DFT (PBEsol) gives GaAlS3 (space group C2/m) (at the lattice parameters of GaAlSe3) a calculated smallest direct gap of 0.330 eV. DFT (PBEsol) predicts that Al2O3 (space group R3m) has a volume of 9.1 Å³ per atom. Experimentally, Al2O3 (R-3c) has a volume of 8.47 Å³/atom (diffraction). PET-OMAD-S (machine-learned potential) gives rock-salt BAs an energy relative to the zinc blende structure of 810.4 meV/atom. PBE+D3 gives ordered Ga0.4Al0.6As (space group I-4m2) (P = 6 GPa) a calculated band gap of 1.44 eV. SevenNet-l3i5 (machine-learned potential) gives TaNb2N3 (space group Amm2) a volume of 11.1 Å³ per atom. GFN1-xTB (tight binding) gives WMoS3Se (space group P3m1) (+1.6% biaxial strain in the (0001) plane) (remark: doubtful: it relaxed to a cell whose proportions differ from the given one's by over 8%) an energy relative to the unstrained cell of 5.594 meV/atom and a mean in-plane stress, positive in tension of 3.080 GPa. MACE-MPA-0 (machine-learned potential) predicts that Ca2TiNbO6 (space group P4/mmm) (remark: without LO-TO splitting) has a highest zone-center phonon frequency of 611 cm⁻¹. r2SCAN meta-GGA predicts that TiO2 (space group P42/nmc) (remark: doubtful: the cell is unstable against strain in DFT) has an elastic constant C11 of 275.8 GPa, an elastic constant C12 of 363.8 GPa, an elastic constant C13 of 66.08 GPa, an elastic constant C33 of 171.9 GPa and an elastic constant C44 of -144.1 GPa. PET-OMat-S (machine-learned potential) gives WAl2 (space group Fm-3m) a volume of 18.9 Å³ per atom. PET-OMAD-S (machine-learned potential) gives InAlO3 (space group Cm) ((010) plane strained biaxially by +0.8%) an energy relative to the unstrained cell of 1.443 meV/atom and a mean in-plane stress, positive in tension of 2.557 GPa. PET-OMat-S (machine-learned potential) predicts that InGaPAs (space group Pmm2) has a volume of 25.1 Å³ per atom. DFT (PBE) predicts that ordered Rb0.5K0.5Cl (space group P4/mmm) (-2.4% axial strain in the [001] direction) has a lattice constant a of 3.928 Å, a lattice constant c of 15.32 Å, a density of 2.747 g/cm³, a mean distance to the nearest neighbour of 3.363 Å, a shortest distance from K to its first shell of neighbours of 3.339 Å and a longest distance from K to its first shell of neighbours of 3.347 Å. Experimentally, unstrained Rb0.5K0.5Cl (alloy, rock salt, Fm-3m) has a density of 2.434 g/cm³ (300 K, X-ray density).